Calculated properties

GGA-PBEsol run on B2AsSb [P-4m2], +3.6% biaxial strain in the (001) plane (remark: without LO-TO splitting) finished: highest optical phonon frequency at Γ = 630 cm⁻¹
GGA-PBEsol run on ScAuGe [F-43m] (remark: without LO-TO splitting) finished: highest optical phonon frequency at Γ = 230 cm⁻¹
GGA-PBEsol run on half-Heusler TiCoSb [F-43m], at 2 GPa (remark: without LO-TO splitting) finished: highest optical phonon frequency at Γ = 270 cm⁻¹ [expt.: TiCoSb (half-Heusler, F-43m) at ambient pressure: highest zone-centre phonon = 264 cm⁻¹ (300 K, Raman spectroscopy)]
GGA-PBE run on fluorite-type PtAl2 (remark: without LO-TO splitting) finished: highest optical phonon frequency at Γ = 287 cm⁻¹
PET-OMAD-S (machine-learned potential) run on InB2N3 [P3m1] (remark: without LO-TO splitting) finished: highest optical phonon frequency at Γ = 1193 cm⁻¹
MACE-MPA-0 (machine-learned potential) run on LiAg7 [Fm-3m] (remark: without LO-TO splitting) finished: highest optical phonon frequency at Γ = 260 cm⁻¹
GGA-PBEsol run on TaMo [Pm-3m] (remark: without LO-TO splitting) finished: highest optical phonon frequency at Γ = 229 cm⁻¹
GGA-PBEsol run on cubic CaF2 (remark: without LO-TO splitting) finished: highest optical phonon frequency at Γ = 319 cm⁻¹ [expt.: highest zone-centre phonon = 323 cm⁻¹ (fluorite, single crystal, 300 K, Raman spectroscopy)]
GGA-PBEsol run on ZrSiC2 [R3m], at 20 GPa (remark: without LO-TO splitting) finished: highest optical phonon frequency at Γ = 862 cm⁻¹
GGA-PBEsol run on NaN3 [R-3m], at 2.5 GPa (remark: without LO-TO splitting) finished: highest optical phonon frequency at Γ = 2287 cm⁻¹
MACE-MPA-0 (machine-learned potential) run on V3Co [Pm-3n], on the lattice of V3Ir (remark: without LO-TO splitting) finished: highest optical phonon frequency at Γ = 123 cm⁻¹
GGA-PBEsol run on YAs [Fm-3m], on the lattice of YSb (remark: without LO-TO splitting) finished: highest optical phonon frequency at Γ = 116 cm⁻¹
GGA-PBEsol run on zinc-blende ZnS [F-43m], +2% biaxial strain in the (001) plane (remark: without LO-TO splitting) finished: highest optical phonon frequency at Γ = 274 cm⁻¹ [expt.: unstrained ZnS (F-43m): highest zone-centre phonon = 278 cm⁻¹ (at 16 K, by Raman scattering)]
GGA-PBEsol run on gray tin (Sn), at 4 GPa (remark: without LO-TO splitting) finished: highest optical phonon frequency at Γ = 204 cm⁻¹ [expt.: Sn (alpha-Sn, diamond structure, Fd-3m): highest zone-centre phonon = 197 cm⁻¹ (film, Raman spectroscopy)]
PET-OMAD-S (machine-learned potential) run on SnHgS2 [P-4m2] (remark: without LO-TO splitting) finished: highest optical phonon frequency at Γ = 234 cm⁻¹
PET-MAD-S 1.6 (machine-learned potential) run on WTaCSi [P3m1] (remark: without LO-TO splitting) finished: highest optical phonon frequency at Γ = 636 cm⁻¹
GGA-PBEsol run on NiRu [P4/mmm] (remark: without LO-TO splitting) finished: highest optical phonon frequency at Γ = 242 cm⁻¹
GGA-PBEsol run on zinc-blende CdTe [F-43m], +0.75% biaxial strain in the (111) plane (remark: without LO-TO splitting) finished: highest optical phonon frequency at Γ = 141 cm⁻¹ [expt.: unstrained CdTe (F-43m): highest zone-centre phonon = 141 cm⁻¹ (Raman scattering)]
PET-MAD-S 1.6 (machine-learned potential) run on W2BSi [P-6m2] (remark: without LO-TO splitting) finished: highest optical phonon frequency at Γ = 697 cm⁻¹
GGA-PBEsol run on InAlSb2 [P3m1] (remark: without LO-TO splitting) finished: highest optical phonon frequency at Γ = 305 cm⁻¹
GGA-PBEsol run on CsCl [F-43m] (remark: without LO-TO splitting) finished: highest optical phonon frequency at Γ = 112 cm⁻¹ [expt.: CsCl (Pm-3m): highest zone-centre phonon = 101 cm⁻¹ (film, far-infrared transmission)]
GGA-PBEsol run on NbRu3Al2 [P-3m1] (remark: without LO-TO splitting) finished: highest optical phonon frequency at Γ = 331 cm⁻¹
PET-OMAD-S (machine-learned potential) run on Ga3P2Sb [P3m1] (remark: without LO-TO splitting) finished: highest optical phonon frequency at Γ = 353 cm⁻¹ [expt.: Ga3P2Sb (alloy, F-43m): highest zone-centre phonon = 335 cm⁻¹ (film, Raman scattering)]
GGA-PBEsol run on CaAuP [F-43m] (remark: without LO-TO splitting) finished: highest optical phonon frequency at Γ = 231 cm⁻¹
GGA-PBEsol run on Li3As [P63/mmc], +2% uniaxial strain along [0001] (remark: without LO-TO splitting) finished: highest optical phonon frequency at Γ = 441 cm⁻¹
GGA-PBEsol run on BeCdSSe [P3m1] (remark: without LO-TO splitting) finished: highest optical phonon frequency at Γ = 514 cm⁻¹
PET-OMAD-S (machine-learned potential) run on IrCu2Al3 [P4/mmm] (remark: without LO-TO splitting) finished: highest optical phonon frequency at Γ = 380 cm⁻¹
DFT-LDA run on GaBP2 [P3m1] (remark: without LO-TO splitting) finished: highest optical phonon frequency at Γ = 716 cm⁻¹
GGA-PBEsol run on ZnTe [F-43m], +1.6% biaxial strain in the (001) plane (remark: without LO-TO splitting) finished: highest optical phonon frequency at Γ = 182 cm⁻¹ [expt.: unstrained ZnTe (zinc blende, F-43m): highest zone-centre phonon = 177 cm⁻¹ (single crystal, 300 K, off-resonance Raman)]
GGA-PBEsol run on Li2PdGa [F-43m] (remark: without LO-TO splitting) finished: highest optical phonon frequency at Γ = 427 cm⁻¹
GGA-PBEsol run on AgCuAl2 [P3m1] (remark: without LO-TO splitting) finished: highest optical phonon frequency at Γ = 335 cm⁻¹
r²SCAN run on rock-salt ScAs [Fm-3m], at 15 GPa (remark: without LO-TO splitting) finished: highest optical phonon frequency at Γ = 302 cm⁻¹